{"compound": "Pt2Al", "space_group": "Pnma, no. 62", "system": "+2.4% equibiaxial strain in (010), other strain components zero", "method": "DFT-PBEsol", "theoretical band gap [eV]": 0.0}
{"compound": "Sc2CdGa2", "space_group": "P4/mbm", "method": "DFT-r2SCAN", "remark": "doubtful", "lattice constant a [Å]": 7.043, "lattice constant c [Å]": 3.949, "mean distance from the Cd site to its 4 nearest neighbours [Å]": 2.780}
{"compound": "CuAg3V4O12", "space_group": "Immm, no. 71", "system": "(001) plane strained biaxially by +1.5%", "method": "DFT-PBEsol", "volume [Å³ per atom]": 10}
{"compound": "LiCa2AgCl6", "space_group": "R3, no. 146", "system": "under 2 GPa", "method": "DFT-PBEsol", "median energy of the optical transitions [eV]": 8.823}
{"compound": "MgHg2Be2Te5", "space_group": "Imm2, no. 44", "method": "DFT-PBEsol", "formation energy [eV per atom]": -0.3}
{"compound": "AgSbS16F6", "space_group": "C2/c", "method": "HSE06+D3(BJ)", "remark": "without LO-TO splitting", "highest zone-center phonon [cm⁻¹]": 658}
{"compound": "BaFeGeO6", "space_group": "P312, no. 149", "method": "DFT-r2SCAN", "remark": "doubtful", "density of states within about 0.2 eV of the Fermi level [states/eV per atom]": 0.535}
{"compound": "Ti2IrGe2", "space_group": "P4/mbm, no. 127", "method": "MACE-MPA-0 (machine-learned potential)", "elastic constant C44 [GPa]": 104.2, "Poisson's ratio (Hill average)": 0.295, "longitudinal speed of sound in a polycrystal [km/s]": 5.637, "transverse speed of sound in a polycrystal [km/s]": 3.039, "elastic Debye temperature [K]": 405.8}
{"compound": "SrPd3B", "space_group": "Imma, no. 74", "method": "HISS", "density of states within about 0.2 eV of the Fermi level [states/eV per atom]": 0.212}
{"compound": "WS2", "system": "sheet", "method": "WC", "theoretical band gap [eV]": 2.0}
{"compound": "C4H5BrN2O", "space_group": "P-1, no. 2", "system": "under 1 GPa", "method": "PET-MAD-S 1.6+D3(BJ) (machine-learned potential)", "remark": "without LO-TO splitting", "highest zone-center phonon [cm⁻¹]": 3615}
{"compound": "In4GaScN6", "space_group": "P3, no. 143", "method": "DFT-PBEsol", "electron effective mass [electron masses]": 0.15}
{"compound": "CdPbF6", "space_group": "R-3, no. 148", "method": "DFT-r2SCAN", "remark": "doubtful: two programs disagree under PBEsol", "hole mass (harmonic mean over directions) [m_e]": 7.285, "elastic constant C11 [GPa]": 29.34, "elastic constant C12 [GPa]": 137.8, "elastic constant C44 [GPa]": -68.01}
{"compound": "MgCd2Te3", "space_group": "Cc, no. 9", "system": "ε = +1% along [010], all other strain components zero", "method": "mBJ", "theoretical band gap [eV]": 2.2}
{"compound": "Co5Mo3", "space_group": "P4/mmm, no. 123", "method": "r²SCAN+SOC", "remark": "not the ground state; doubtful", "density of states within about 0.2 eV of the Fermi level [states/eV per atom]": 0.760}
{"compound": "SrPtH4", "space_group": "Immm, no. 71", "system": "[001]–[100] shear strain: +2.25%", "method": "HISS", "theoretical smallest direct gap [eV]": 3.316, "hole mass (harmonic mean over directions) [m_e]": 0.572, "energy relative to the unstrained cell [meV/atom]": 0.223, "shear stress [GPa]": 0.258}
{"compound": "hexagonal Be3N2", "system": "(0001) plane strained biaxially by +1.5%", "method": "rMS-RPBEl", "electron effective mass [electron masses]": 0.34}
{"compound": "PbMgSSe", "space_group": "R3m, no. 160", "system": "under 6 GPa", "method": "PET-OMAD-S (machine-learned potential)", "volume [Å³ per atom]": 21}
{"compound": "HfIrCu", "space_group": "Cmcm, no. 63", "method": "WC", "density of states within about 0.2 eV of the Fermi level [states/eV per atom]": 0.574}
{"compound": "Hf6CuGa2", "space_group": "P-62m, no. 189", "system": "under 8 GPa", "method": "DFT-r2SCAN", "theoretical band gap [eV]": 0.0}
{"compound": "Cu2Ti3O8", "space_group": "C2/m, no. 12", "method": "DFT-r2SCAN", "remark": "doubtful", "electron effective mass [electron masses]": 3.28}
{"compound": "AlB4N5", "space_group": "I-4", "system": "+3% uniaxial strain along [001]", "method": "HSE06+BSE", "refractive index at 589 nm with excitons": 2.180}
{"compound": "CO2", "space_group": "P42/mnm", "method": "DFT-r2SCAN", "volume [Å³ per atom]": 9, "experiment": "CO2 (Pa-3): volume = 14.82 Å³/atom (150 K, diffraction)"}
{"compound": "TaW2S2Se4", "space_group": "P3m1", "system": "at 1 GPa", "method": "r²SCAN+D3(BJ)", "change in volume [%]": -2.181}
{"compound": "Al3MoC4", "space_group": "R-3m, no. 166", "method": "DFT-HSE06", "volume [Å³ per atom]": 10}
{"compound": "C14H12Br4", "space_group": "P-1, no. 2", "system": "under 1.5 GPa", "method": "r²SCAN+D3(BJ)", "volume [Å³ per atom]": 11, "experiment": "C14H12Br4 (P-1) at ambient pressure: volume = 12.28 Å³/atom (100 K, diffraction)"}
{"compound": "Ge3Sc2Se3Te3", "space_group": "R3m", "method": "SCAN", "theoretical band gap [eV]": 0.0}
{"compound": "NpAl2", "space_group": "Fd-3m", "method": "PBEsol+SOC", "magnetic moment [μB per atom]": 1.2, "experiment": "saturation moment per atom = 0.533 μB (0 K)"}
{"compound": "AlGaN2", "space_group": "P3m1, no. 156", "system": "uniaxial strain ε = -1.2% along [11-20]", "method": "vdW-DF2", "theoretical smallest direct gap [eV]": 2.535}
{"compound": "CdMnSe2", "space_group": "Cm, no. 8", "method": "PET-OMat-S (machine-learned potential)", "volume [Å³ per atom]": 28}
{"compound": "Ga7P2Bi2Sb3", "space_group": "R3m, no. 160", "system": "under 4 GPa", "method": "DFT-r2SCAN", "change in volume [%]": -6.063}
{"compound": "tetragonal U3Si", "method": "DFT-HSE06", "density of states within about 0.4 eV of the Fermi level [states/eV per atom]": 1.116}